Pb₂ZrTiO₆ (PZT 50/50) [Amm2] by DFT-PBEsol -> density 7.963 g/cm³, mean distance to the nearest neighbour 2.009 Å, lattice constant a 7.931 Å, lattice constant b 5.762 Å, lattice constant c 5.928 Å, mean distance from the Pb site to its 12 nearest neighbours 2.899 Å
In2FeAlO6 [C2/m] by DFT-PBEsol -> density 6.617 g/cm³, mean distance to the nearest neighbour 1.936 Å, lattice constant a 5.286 Å, lattice constant b 5.192 Å, lattice constant c 7.470 Å, β of the conventional cell 90.52 °
PtSi [Pm-3m] by DFT-PBEsol -> density 13.08 g/cm³, mean distance to the nearest neighbour 2.640 Å, lattice constant a 3.048 Å, shortest distance from Pt to another atom 2.640 Å; vs measured: PtSi (MnP type, Pnma): density = 12.4 g/cm³
In₂Ga₂P₃As [Cm] by DFT-PBEsol -> density 4.793 g/cm³, mean distance to the nearest neighbour 2.417 Å, lattice constant a 13.39 Å, lattice constant b 4.020 Å, lattice constant c 7.013 Å, β of the conventional cell 99.89 °
Hf₂Au [I4/mmm] by DFT-PBEsol -> density 15.54 g/cm³, mean distance to the nearest neighbour 2.935 Å, lattice constant a 3.206 Å, mean distance from the Hf site to its 12 nearest neighbours 3.061 Å; vs measured: a = 3.231, c = 11.606 Å (X-ray powder diffraction)
ZrSn₃O₈ [P2] by DFT-PBEsol -> density 6.595 g/cm³, mean distance to the nearest neighbour 2.041 Å, lattice constant a 4.846 Å, lattice constant b 5.717 Å, lattice constant c 5.230 Å, β of the conventional cell 91.24 °
TaRuNi₂ [P4/mmm] by DFT-PBE -> density 12.54 g/cm³, mean distance to the nearest neighbour 2.628 Å, lattice constant a 3.717 Å, lattice constant c 3.827 Å, mean distance from the Ni site to its 12 nearest neighbours 2.654 Å
C15 TaV₂, +0.75% [001] uniaxial strain by DFT-PBE -> density 10.30 g/cm³, mean distance to the nearest neighbour 2.663 Å, shortest distance from Ta to its first shell of neighbours 2.955 Å, longest distance from Ta to its first shell of neighbours 3.094 Å, mean transverse strain -0.291 %